Calculations on LaMgGa (space group No. 189) with r2SCAN+rVV10 yield a formation energy of -0.54 eV per atom.

Calculations on B1 CdO with r2SCAN yield a volume of 13.0 Å³ per atom. Measurements on it find a volume of 12.95 Å³/atom (diffraction).

Calculations on NdCu2Al (space group No. 62) with r2SCAN yield a formation energy of -0.30 eV per atom.

With PBEsol, we obtain for TiRe (space group No. 221) a formation energy of -0.39 eV per atom.

Calculations on Na2BSO4F3 (space group No. 2) with diffusion Monte Carlo on cohesion (with LDA's fixed nodes, against r2SCAN) yield a correction by diffusion Monte Carlo to the cohesive energy of -0.03 eV per atom.

With r2SCAN, we obtain for the (112) Lu4CoGe8 surface (space group No. 25) (ISPIN = 1) a surface energy of 1.12 J/m².

With r2SCAN+rVV10, we obtain for SrSn3Te4 (space group No. 166) a formation energy of -0.68 eV per atom.

Calculations on MgNiGe2O6 (space group No. 15) with r2SCAN+U yield a formation energy of -2.05 eV per atom.

With r2SCAN, we obtain for TmTiGe (space group No. 129) a volume of 20.3 Å³ per atom.

Calculations on the (10-12) surface of Ti5Sn3O (space group P63/mcm) with r2SCAN yield a work function of 4.16 eV.

Calculations on Fe5GeB2 (space group I4/mcm) with r2SCAN with spin-orbit coupling in second variation yield an orbital moment of the most magnetic atom in r2SCAN of 0.042 μB.

Calculations on Heusler Ni2MnSb with r2SCAN yield a volume of 13.7 Å³ per atom. When Ni2MnSb (Fm-3m) is measured, the volume is 13.50 Å³/atom (diffraction).

Calculations on Sc3S4 (space group No. 139) with r2SCAN yield a density of 3.17 g/cm³, an energy above competing phases of 49 meV/atom, a cohesive energy of 5.57 eV/atom and a states at Fermi level of 0.26 per eV per atom.

With r2SCAN+rVV10, we obtain for Al4CO4 (space group No. 36) a formation energy of -2.53 eV per atom. In experiments on it, the formation enthalpy is -2303 kJ/mol, or -2.652 eV/atom (powder, 298.15 K, vapour pressure measurements).

With r2SCAN, we obtain for K2Mg3F8 (space group No. 12) a density of 2.64 g/cm³, an energy above competing phases of 73 meV/atom and a cohesive energy of 4.63 eV/atom.

Calculations on Fe5B2 (space group No. 15) with r2SCAN yield a magnetic moment of 1.66 μB per atom.